Calculated properties

With r²SCAN+D3(BJ), we obtain for triclinic ordered BeI1.25Br0.75 [P1] (-1% biaxial strain in the (001) plane) a longest distance from Br to its first shell of neighbours of 2.194 Å and a strain normal to the (001) plane of 0.745 %. Calculations on orthorhombic Bi2WO6 (bismuth tungstate) [Cmce] with PBEsol yield a volume of 13.4 Å³/atom. In the lab, Bi2WO6 (Pca21) shows a volume of 13.55 Å³/atom (diffraction). Calculations on GeBr4 [P-43m] (+1.5% biaxial strain in the (001) plane) with LAK (remark: doubtful) yield a hole mass (harmonic mean over directions) of 2.436 m_e. Calculations on orthorhombic In2GaAs3 [C222_1] with LDA (remark: doubtful: it includes the strain energy of another functional's geometry) yield a formation energy of -0.21 eV/atom. Calculations on monoclinic PdMoTe4 [P2/m] with LDA yield a density of states within about 0.2 eV of the Fermi level of 0.747 states/eV per atom. Calculations on hexagonal FeCo2Ni [P-6m2] with r²SCAN yield a net magnetic moment of 1.75 μB/atom. Calculations on orthorhombic InGaAlP3 [Imm2] with HSE06@PBE yield a calculated band gap of 2.25 eV. Calculations on Hf3ZrSe8 [P-4m2] with SevenNet-0 (machine-learned potential) yield an elastic constant C44 of 8.91 GPa, a Poisson's ratio (Hill average) of 0.415, a longitudinal speed of sound in a polycrystal of 4.028 km/s, a transverse speed of sound in a polycrystal of 1.532 km/s and an elastic Debye temperature of 180.5 K. With MACE-MPA-0 (machine-learned potential), we obtain for cubic Ni4TiSiO8 [F-43m] a shear modulus (Hill average) of 75.28 GPa, a Young's modulus (Hill average) of 197.4 GPa, an elastic constant C11 of 280.5 GPa, an elastic constant C12 of 120.5 GPa, an elastic constant C44 of 72.30 GPa and a Poisson's ratio (Hill average) of 0.311. Calculations on HfWN2 [P-6m2] with SevenNet-0 (machine-learned potential) yield an elastic constant C44 of 52.28 GPa, a Poisson's ratio (Hill average) of 0.382, a longitudinal speed of sound in a polycrystal of 4.944 km/s, a transverse speed of sound in a polycrystal of 2.161 km/s and an elastic Debye temperature of 333.5 K. Calculations on trigonal PbGe5C2 [P3m1] (at 8 GPa) with rVV10 (remark: doubtful: the k-mesh, or the interpolation on it, may be too coarse) yield a density of states within about 0.2 eV of the Fermi level of 0.230 states/eV per atom. With PET-MAD-S 1.6 (machine-learned potential), we obtain for InGa3P4 [P3m1] a formation energy of -0.45 eV/atom. Calculations on tetragonal GePbCSn [P-4m2] (-1.6% biaxial strain in the (001) plane) with LDA (remark: doubtful) yield a density of states within about 0.2 eV of the Fermi level of 0.211 states/eV per atom. Calculations on monoclinic Al3As2Sb [Cm] with r²SCAN yield a hole mass (harmonic mean over directions) of 0.253 m_e. Calculations on tetragonal NaLaZr2O6 [I-42m] with SevenNet-l3i5 (machine-learned potential) yield a volume of 14.0 Å³/atom. With rigid-ion Morse (force field), we obtain for hexagonal germanium dioxide (remark: without LO-TO splitting) a highest zone-center phonon frequency of 1041 cm-1. Measurements on GeO2 (P3221) find a highest zone-centre phonon of 960 cm⁻¹ (Raman).